Simulation summary

According to PBE, a thin (110)-oriented layer of aluminum antimonide (AlSb) (with a thickness of about 13 Å) has a conduction band minimum below the vacuum level of 4.19 eV.

According to LDA, the (11-20) trigonal AlBN2 surface (space group P3m1) (t_film = 7.1 Å) has a conduction band minimum below the vacuum level of 2.84 eV.

According to PBE, the (11-20) rhombohedral ordered ZnS0.5Se0.5 surface (space group R3m) (t_film = 4.0 Å) has a conduction band minimum below the vacuum level of 3.37 eV.

At the PBE level, the (010) monoclinic ordered NbAs0.5P0.5 surface (space group Pc) (t_film = 14.3 Å) shows a conduction band minimum below the vacuum level of 4.04 eV.

According to PBE, the (110) zircon-type gadolinium vanadate surface (t_film = 7.7 Å) has a conduction band minimum below the vacuum level of 4.72 eV.

At the r2SCAN level, the (11-20) surface of Cd2HgS2Te (space group P3m1) (8.6 Å film) shows a conduction band minimum below the vacuum level of 4.16 eV.

As measured, MoTe2 (P63/mmc) has an electron affinity of 4.14 eV (film, 5.6 nm, UPS valence edge combined with the Tauc gap). At the rev-vdW-DF2 level, a 2D form of 3R-molybdenum ditelluride (space group R3m) (4-layer) (remark: doubtful) shows a conduction band minimum below the vacuum level of 4.25 eV.

At the r2SCAN+rVV10 level, a 2D form of arsenolamprite (arsenic) (number of layers: 1) shows a conduction band minimum below the vacuum level of 3.88 eV.

Experiment gives ZnTe (F-43m) an electron affinity of 3.53 eV. At the PBEsol level, the (10-10) wurtzite zinc telluride surface (space group P6_3mc) (t_film = 7.4 Å) shows a conduction band minimum below the vacuum level of 3.43 eV.

At the PBE+D3(BJ) level, a 2D form of monoclinic ordered W0.5Mo0.5SSe (space group Pm) (2-layer) shows a conduction band minimum below the vacuum level of 3.99 eV.

At the HSE06@PBE level, the (11-20) trigonal AlGa2As3 surface (space group P3m1) (t_film = 8.0 Å) shows a conduction band minimum below the vacuum level of 3.77 eV.

According to PBEsol, the (11-20) trigonal AgGaSeTe surface (space group P3m1) (t_film = 3.8 Å) (remark: doubtful: the cells may differ in a second way, such as a distortion that only some of them made, so their differences needn't come from the stated change) has a conduction band minimum below the vacuum level of 3.99 eV.